First-principles data

Task: estimate the optB88-vdW result for a two-dimensional structure of alpha-tin monoselenide (space group Pnma, no. 62) (layer count 3).
Answer: theoretical Eg 0.80 eV
Experimentally, SnSe (alpha phase, Pnma) has a band gap of 1.4 eV (few layers, film, 6 layers, 4.2 K, scanning tunneling spectroscopy).

Task: estimate the RPBE result for Ca2SeSO6 (space group Pmn2_1, no. 31) (remark: doubtful: it includes the strain energy of another functional's geometry).
Answer: E_mix (ref. CaSeO3 and CaSO3, both Pnma) 5.358 meV atom⁻¹

Q: What does DFT-LDA give for gallium(II) sulfide (GaS) (space group P6_3mc, no. 186)?
A: The volume is 20.8 Å³ per atom.
As measured, GaS (P63/mmc) has a volume of 21.57 Å³/atom (diffraction).

Q: What does DFT (PBEsol) give for the (100) face of sodium iron arsenide (NaFeAs) (space group P4/nmm, no. 129) (5.9 Å thick layer) (remark: doubtful)?
A: The theoretical Eg is 0.00 eV.

Task: estimate the DFT (PBE) result for B1 scandium mononitride.
Answer: a-axis length 4.506 Å, density 4.280 g/cm3, ⟨dNN⟩ 2.253 Å and minimum interatomic distance 2.253 Å
As measured, it has a = 4.509 Å (diffraction) and a density of 4.21 g/cm³ (cubic, theoretical density).

Q: What does DFT (PBEsol) give for epsilon-Ag3Sn (space group Pmmn, no. 59)?
A: The volume is 18.2 Å³ per atom.
When it is measured, the volume is 18.49 Å³/atom (diffraction).

Task: estimate the SevenNet-0 (machine-learned potential) result for the (001) face of tungsten digermanide (WGe2) (space group I4/mmm, no. 139) (16.4 Å thick layer).
Answer: surface energy 0.10 J/m2

Task: estimate the PET-MAD-S 1.6 (machine-learned potential) result for the (11-20) face of θ-tantalum mononitride (space group P-6m2, no. 187) (5.9 Å thick layer).
Answer: surface energy 3.29 J/m2

Task: estimate the r2SCAN+rVV10 result for W2GeSi3 (space group Pm).
Answer: electronic density of states near the Fermi level (within about 0.4 eV) 0.115 states/eV per atom

Task: estimate the HSE06@PBE result for the (010) surface of Al2GaP2As (space group Imm2) (5.9 Å film).
Answer: ionization potential (IP) 5.64 eV

Task: estimate the DFT (PBEsol) result for the (11-20) face of RuPt (space group P-6m2, no. 187) (5.5 Å thick layer).
Answer: work function φ 5.02 eV

Q: What does r2SCAN+SOC give for the (010) surface of TaWSi4 (space group Cmmm) (8.0 Å film)?
A: The electronic density of states near the Fermi level (within about 0.2 eV) is 0.338 states/eV per atom.

Task: estimate the DFT (PBE) result for the (001) face of Ni3Ga2Sb2 (space group C2/m, no. 12) (10.3 Å thick layer).
Answer: electronic density of states near the Fermi level (within about 0.2 eV) 0.430 states/eV per atom

Task: estimate the DFT (PBE) result for the (11-20) face of LuCuS2 (space group P3m1, no. 156) (7.6 Å thick layer).
Answer: EA 2.81 eV

Task: estimate the DFT (PBEsol) result for the point defect Ge_Al in GaAlPSb (space group R3m, no. 160) (on 1 of 7 sublattice sites) (remark: doubtful).
Answer: electronic density of states near the Fermi level (within about 0.4 eV) 0.140 states/eV per atom

Q: What does r2SCAN+rVV10 give for the point defect Va_N^× in rhombohedral boron nitride (calculated in a cell of 32 atoms) (remark: doubtful)?
A: The total magnetic moment per cell is 0.998 μ_B.

Task: estimate the r2SCAN+D3(BJ) result for the (001) face of cadmium(II) oxide (CdO) (space group Fm-3m, no. 225) (11.8 Å thick layer).
Answer: ionization potential (IP) 4.98 eV

Q: What does DFT (PBE) give for Cu substituting for Co in SrCo2As2 (space group I4/mmm) (1 in 10)?
A: The electronic density of states near the Fermi level (within about 0.4 eV) is 0.748 states/eV per atom, the spin polarization near the Fermi level is 3.50 %, the total magnetic moment per cell is 5.289 μ_B and the max. atomic spin moment ms is 0.586 μ_B.

Task: estimate the DFT (PBE) result for the point defect Va_Hf^× in ordered Hf0.5Zr0.5Si (space group Pmn2_1, no. 31) (supercell size: 32 atoms, reference: pure elements) (remark: doubtful: it includes the strain energy of another functional's geometry).
Answer: ΔEf 3.56 eV

Q: What does DFT-LDA give for a two-dimensional structure of Ga4Te2SeS (space group Cm, no. 8) (1-layer)?
A: The EA is 4.22 eV.

Task: estimate the PW91 result for the point defect Ru_Fe in filled skutterudite LaFe4Sb12 (dopant: Ru, 25%) (remark: doubtful).
Answer: electronic density of states near the Fermi level (within about 0.4 eV) 0.344 states/eV per atom and spin polarization near the Fermi level -25.50 %

Task: estimate the DFT (PBEsol) result for Mg3F2Br4 (space group I4/mmm).
Answer: theoretical largest spacing between adjacent energy levels near the Fermi level 3.309 eV and theoretical gap between the highest occupied and lowest unoccupied levels 3.309 eV

Q: What does DFT-LDA give for graphite (carbon) (space group P6_3/mmc, no. 194)?
A: The volume is 8.3 Å³ per atom.
Measurements on it find a volume of 8.82 Å³/atom (diffraction).

Q: What does DFT (PBE) give for the (11-20) surface of CdCuS2 (space group P3m1) (5.7 Å film)?
A: The theoretical Eg is 0.00 eV.